- sodium cobalt nickel oxide (Na2CoNiO4) (space group P-3m1): DFT (PBEsol) enthalpy of formation -1.3 eV per atom
- cadmium sulfide (CdS) (space group P-6m2): PBE+D3(BJ) electronic DOS in a window of about ±0.4 eV centered on the Fermi energy 0.179 states/eV per atom, total energy per atom referenced to the zinc-blende (B3) structure 260.2 meV per atom
- NaHF2 (space group R-3m): PBE+D3(BJ) V/N 12 Å^3/atom [measured: volume = 11.98 Å³/atom (diffraction)]
- gold copper bismuth antimonide (Au2Cu2BiSb) (space group I4mm): DFT (r2SCAN) electronic DOS in a window of about ±0.2 eV centered on the Fermi energy 0.394 states/eV per atom
- WSeTe (space group P-3m1): hybrid DFT (HSE06) theoretical band-gap energy 1.1 eV
- tantalum indium sulfide (TaInS2) (space group P6_3/mmc): PET-MAD-S 1.6 (machine-learned potential) V/N 21 Å^3/atom
- potassium palladium carbide (K2PdC2) (space group P-3m1), -2.25% biaxial strain parallel to (10-10), zero out-of-plane strain: DFT (PBE) (remark: doubtful) hole eff. mass (directional harmonic avg.) 0.672 m_0
- Mg3Al intermetallic (space group Pm-3m): PBE+U electronic DOS in a window of about ±0.2 eV centered on the Fermi energy 0.408 states/eV per atom, mean carrier speed at the Fermi energy 10.25 10⁵ m/s, Voigt–Reuss–Hill shear modulus 23.61 GPa, VRH Young's modulus 60.10 GPa, c11 70.86 GPa, c12 30.64 GPa
- pyrochlore Lu2Zr2O7 (space group Fd-3m): SevenNet-0 (machine-learned potential) lowest q = 0 optical phonon frequency ν_opt (minus sign if imaginary) -34.83 cm⁻¹
- Ta2W (space group Fmmm), +1.5% uniaxial strain along [100]: DFT (LDA) V/N 17 Å^3/atom
- NbW6 intermetallic (space group Fmmm): LAK (remark: doubtful: the k-mesh, or the interpolation on it, may be too coarse) electronic DOS in a window of about ±0.2 eV centered on the Fermi energy 0.347 states/eV per atom
- strontium hafnium tin oxide (Sr2HfSnO6) (space group P4/m), at 12 gigapascals: DFT (PBEsol) unit-cell parameter a 5.550 Å, c 4.073 Å, density 7.524 g/cc, avg. NN distance rNN 2.120 Å, shortest center-to-vertex distance in the Sr coordination polyhedron 2.530 Å, longest Sr–X distance (X = first-shell neighbor) 2.775 Å
- hafnium titanium vanadium oxide (HfTiV2O8) (space group P2), -1.6% isotropic strain within the (001) plane: DFT (PBE) (remark: doubtful) strain energy 5.563 meV per atom
- Na (space group Im-3m): SevenNet-0 (machine-learned potential) V/N 37 Å^3/atom [measured: volume = 37.98 Å³/atom (78 K, diffraction)]
- B2 CsCl: GW (G₀W₀@PBE) theoretical Eg (direct) 7.494 eV [measured: band gap = 8.3 eV (CsCl type, mostly low-temperature values)]
- BiSbSe2Te (space group R3m), +1.2% isotropic strain within the (0001) plane: PBE+D3(BJ) strain along the (0001) plane normal -1.340 %